First-principles data

We ran PBEsol on a two-dimensional structure of BiSbSeTe2 and found that its E_vac − E_CBM is 4.49 eV. We ran LDA on a two-dimensional structure of Hf2S3Se [Cm] (2 layers) (remark: doubtful) and found that its E_vac − E_CBM is 5.46 eV. We ran r2SCAN on a rock-salt tin monoselenide(001) slab (12.0 Å film) and found that its E_vac − E_CBM is 3.42 eV. Experimentally, SnSe (orthorhombic (GeS-type, Pnma)) has an electron affinity of 4.03 eV ((100) face, photoemission plus optical absorption). We ran HSE06@PBE on the (001) surface of HfO2 [Pbca] (10.1 Å film) and found that its E_vac − E_CBM is 3.38 eV. Measurements on HfO2 (phase not stated) find an electron affinity of 2.5 eV. We ran rev-vdW-DF2 on the (010) surface of Rb2NiTe2 [Immm] (8.2 Å film) and found that its E_vac − E_CBM is 3.01 eV. When a zinc-blende tin carbide(110) slab (3.6 Å film, hydrogen-capped) is calculated with PBE+D3, the E_vac − E_CBM is 2.01 eV. When a sheet of BiTeI [P3m1] (2 layers) is calculated with r2SCAN+D3(BJ) (remark: doubtful), the E_vac − E_CBM is 4.71 eV. When a sheet of W2Mo2Se3STe4 is calculated with PBEsol (remark: doubtful), the E_vac − E_CBM is 4.32 eV. When a Th2CeO6(001) slab [Immm] (17.5 Å film) is calculated with r2SCAN, the E_vac − E_CBM is 2.66 eV. We ran PBE0@PBE on a (11-20) thin film of Hg2Zn3S5 (about 8 Å thick (on the ordered crystal's own axes), with Se for the outermost S) and found that its E_vac − E_CBM is 3.70 eV. We ran PBE+D3(BJ) on the (0001) surface of hexagonal Na3P [P63/mmc] (17.7 Å film) and found that its E_vac − E_CBM is 2.23 eV. When a sheet of Hf3SeS4Te is calculated with LDA (remark: doubtful), the E_vac − E_CBM is 5.20 eV. When a Cd3SSe2(010) slab [Imm2] (19.1 Å film) is calculated with HSE06@PBE, the E_vac − E_CBM is 4.48 eV. When a Ga2Al3Sb4As(11-20) slab [R3m] (6.5 Å film) is calculated with PBEsol+D3(BJ), the E_vac − E_CBM is 4.66 eV. We ran HSE06@PBE on the (010) surface of SnGeSTe [Cm] (4.2 Å film) and found that its E_vac − E_CBM is 3.57 eV. We ran PBEsol on a Na2Be2O3(001) slab [P2_1/c] (9.8 Å film) and found that its E_vac − E_CBM is 1.61 eV. When the (100) surface of GeSi3 [Pmn21] (11.6 Å film, hydrogen-capped) is calculated with PBEsol, the E_vac − E_CBM is 3.69 eV. We ran LDA on an InGaAlAs3(11-20) slab [P3m1] (8.2 Å film) and found that its E_vac − E_CBM is 4.26 eV. We ran PBE+D3(BJ) on a rock-salt zinc(II) oxide(001) slab (4.3 Å film) and found that its E_vac − E_CBM is 4.40 eV. Measurements on ZnO (wurtzite, P63mc) find an electron affinity of 4.57 eV (298 K). We ran r2SCAN on the (11-20) facet of cesium hexafluoroantimonate (CsSbF6) [R-3] (3.8 Å film) (remark: doubtful) and found that its E_vac − E_CBM is 3.31 eV. When the (11-20) surface of InGaP2 [P3m1] (8.0 Å film) is calculated with PBEsol, the E_vac − E_CBM is 3.81 eV. We ran HSE06@PBE on a sheet of BiSb5Se3Te6 [Cm] (1 layer) and found that its E_vac − E_CBM is 4.15 eV. We ran LDA on a two-dimensional structure of skippenite (Bi2Se2Te) (1 layer) and found that its E_vac − E_CBM is 4.82 eV. We ran HSE06 on a (110) film of AlSb (about 13 Å thick, with P for the outermost Sb) and found that its E_vac − E_CBM is 4.11 eV.